Calculated properties

Hf₃Ta₄C₇ [Cm], N_C (site 6 of 7), substitution level 1/21 by rMS-RPBEl → density of electronic states g(E) within roughly 0.4 eV on either side of the Fermi level 0.262 states/eV per atom
V₅Al₃ [I4̄m2] by HSEsol → density of electronic states g(E) within roughly 0.2 eV on either side of the Fermi level 0.414 states/eV per atom
calcium tungsten oxide (CaWO₄) [C2/c], Zr_Ca, substitution level 1/4 by DFT (r2SCAN) → lattice parameter a 7.546 angstrom, unit cell dimension b 11.02 angstrom, lattice parameter c 5.266 angstrom, average distance from the impurity site to the 8 nearest atoms 2.247 angstrom, ΔV_atom/V_atom -7.032 %
C15 NbCr₂ [Fd3̄m], Na_Nb, substitution level 1/8 by DFT (PBEsol) → density of electronic states g(E) within roughly 0.4 eV on either side of the Fermi level 0.878 states/eV per atom
KAg2 [P63/mmc] by DFT (PBEsol) → density of electronic states g(E) within roughly 0.4 eV on either side of the Fermi level 0.299 states/eV per atom
Hf6ZnSn2 [P-62m], (10-10) surface, 13.2 Å film by DFT (PBEsol) → density of electronic states g(E) within roughly 0.2 eV on either side of the Fermi level 1.052 states/eV per atom
Ba₄Sr₃Ca₂(010) [C2/m], film thickness 13.3 Å by DFT (PBEsol) → surface energy γ 0.40 J/m^2
TiSnS₄ [Imma] by PET-OMat-S (machine-learned potential) → mean atomic volume 22.3 A^3/atom
CrB-type LaGa(100), film thickness 8.9 Å by MS-PBEl → E_vac − EF 2.69 eV
Na₂MgC₂O₆ [R3̄], Ga_C, substitution level 1/8 by DFT (r2SCAN) → substitution energy 3.27 eV
Pd5Al2 [C2/c], Ag substituting for Pd (12-fold site), 1 in 20 by hybrid DFT (HSE06) → density of electronic states g(E) within roughly 0.4 eV on either side of the Fermi level 0.264 states/eV per atom
GeAsSe [C2/m], sheet, 2-layer by r2SCAN+D3(BJ) → ionisation energy 4.94 eV
GaAl₄N₂P₃ [I4̄m2] by HISS (remark: doubtful) → hole effective mass (harmonic mean over directions) 0.400 mₑ
LaScGa₆ [P4/mmm] by r2SCAN+SOC → density of electronic states g(E) within roughly 0.4 eV on either side of the Fermi level 0.415 states/eV per atom
HfNbMnCo [F-43m], (110) surface, 8.7 Å film by hybrid DFT (HSE06) (remark: doubtful: it includes the strain energy of another functional's geometry) → surface energy γ 1.75 J/m^2
Sc₅AuCu₄ [P4/mmm] by hybrid DFT (HSE06) → computed Eg 0.00 eV
ordered Hg₀.₃₇₅Zn₀.₆₂₅S₀.₁₂₅Se₀.₈₇₅ [Pm], Liᵢ×, 32-atom simulation cell by SCAN+rVV10 → computed width of the largest electronic gap close to EF 0.478 eV, computed HOMO-LUMO energy gap ΔEHL 0.000 eV
SnS [I4/m], (100) surface, 11.1 Å film by MS0 → ionisation energy 5.28 eV [experimental value: SnS (Pnma): ionisation energy = 4.71 eV (single crystal, (100) face, XPS valence band edge and secondary electron cutoff)]
Ba₃Nb₂S₇ [I4/mmm], V_Ba× (12-fold site), 24 atoms per supercell, pure elements as reference by DFT (PBEsol) → formation energy 5.21 eV
Li₂AuGe [F4̄3m], Li_Au×, 32 atoms per supercell, pure elements as reference by DFT (r2SCAN) → formation energy 0.71 eV
Sr₂Au₆AgZn [C2/m], V_Au× (site 1 of 2), 30-atom simulation cell by DFT (PBEsol) → density of electronic states g(E) within roughly 0.4 eV on either side of the Fermi level 0.363 states/eV per atom
Ca2PdO4 [Fd-3m] by DFT (r2SCAN) → density of electronic states g(E) within roughly 0.4 eV on either side of the Fermi level 1.004 states/eV per atom
two-layer pseudowollastonite (monocalcium silicate), Nb_Si (site 1 of 2), substitution level 1/6 by hybrid DFT (HSE06) (remark: doubtful: two programs disagree under PBEsol) → substitution energy 2.95 eV
FrICl₂ [R3̄m], Br_I, substitution level 1/8 by TASK → computed width of the largest electronic gap close to EF 2.724 eV, computed HOMO-LUMO energy gap ΔEHL 2.724 eV
MgAgF₄(001) [P2₁/c], film thickness 5.4 Å by TASK → density of electronic states g(E) within roughly 0.2 eV on either side of the Fermi level 0.823 states/eV per atom
Pt2Pd2Ni5 [C2/m], (001) surface, 11.0 Å film by AM05 (remark: doubtful: it includes the strain energy of another functional's geometry) → surface energy γ 2.16 J/m^2
elpasolite Rb2NaAlF6 [Fm-3m], As substituting for Al, 1 in 4 by BLYP → computed width of the largest electronic gap close to EF 5.218 eV, computed HOMO-LUMO energy gap ΔEHL 5.218 eV
In3NAsSb [Cm], (010) surface, 8.2 Å film by DFT (r2SCAN) → average nearest-neighbor distance 2.327 angstrom, slab thickness between the outermost nuclei 7.392 angstrom, min. internuclear distance 2.074 angstrom
VRuGa(100) [I4mm], film thickness 10.5 Å by SG4 → density of electronic states g(E) within roughly 0.2 eV on either side of the Fermi level 0.727 states/eV per atom
Nb₆MoCr [I4/mmm] by DFT (PBEsol) → compression modulus 200 GPa
gadolinium monophosphide (GdP) [Fm3̄m], (001) face, film thickness 11.3 Å by DFT (r2SCAN) → E_vac − EF 3.95 eV
ordered ZnGe₀.₅Si₀.₅N₂ [I4̄] by WC → computed width of the largest electronic gap close to EF 2.474 eV, computed HOMO-LUMO energy gap ΔEHL 2.474 eV